Simulation summary

r2SCAN+rVV10 gives orthorhombic CePa$_{2}$O$_{7}$ [Immm] a cell volume per atom of 11.9 Å³ per atom.

r2SCAN0 predicts that monoclinic Ba$_{2}$YF$_{7}$ [C2/c] has a cell volume per atom of 14.9 Å³ per atom.

HSE06+D3 predicts that rhombohedral Hg$_{4}$ZnTe$_{5}$ [R3m] has a cell volume per atom of 32.2 Å³ per atom.

vdW-DF3-opt2 predicts that monoclinic Rb$_{2}$Zn$_{2}$O$_{3}$ [C2/m] has a cell volume per atom of 16.4 Å³ per atom.

r2SCAN meta-GGA gives rhombohedral Pd$_{4}$As$_{3}$Se$_{5}$ [R3] a cell volume per atom of 19.6 Å³ per atom.

r2SCAN+rVV10 gives α-As2Te3 [C2/m] a cell volume per atom of 29.3 Å³ per atom. In the lab, it shows a volume of 28.25 Å³/atom (diffraction).

DFT (PBEsol) gives NaHf3N4 [P63/mmc] a cell volume per atom of 12.2 Å³ per atom.

r2SCAN meta-GGA predicts that orthorhombic TiGeO$_{4}$ [Cmmm] has a cell volume per atom of 9.9 Å³ per atom.

r2SCAN+U+rVV10 gives rhombohedral MgTiF$_{6}$ [R$\bar{3}$] a cell volume per atom of 12.3 Å³ per atom.

r2SCAN meta-GGA predicts that orthorhombic V$_{3}$Si$_{2}$O$_{8}$ [Cmce] has a cell volume per atom of 10.0 Å³ per atom.

r2SCAN meta-GGA predicts that triclinic BaGa$_{2}$SiS$_{6}$ [P1] has a cell volume per atom of 23.2 Å³ per atom.

r2SCAN meta-GGA gives hexagonal Sc$_{3}$Ir$_{3}$GaGe$_{2}$ [P$\bar{6}$2m] a cell volume per atom of 16.4 Å³ per atom.

r2SCAN meta-GGA gives hexagonal Zr$_{3}$C$_{2}$Bi [P6$_{3}$/mmc] a cell volume per atom of 16.8 Å³ per atom.

r2SCAN meta-GGA predicts that tetragonal SrAu$_{2}$O$_{4}$ [I4$_{1}$/a] has a cell volume per atom of 14.0 Å³ per atom. In the lab, it shows a volume of 13.88 Å³/atom (diffraction).

r2SCAN meta-GGA gives tetragonal Ti$_{2}$TaGe$_{2}$ [P4/mbm] a cell volume per atom of 16.0 Å³ per atom.

r2SCAN+U predicts that monoclinic NaGaVO$_{4}$ [P2/c] has a cell volume per atom of 12.0 Å³ per atom.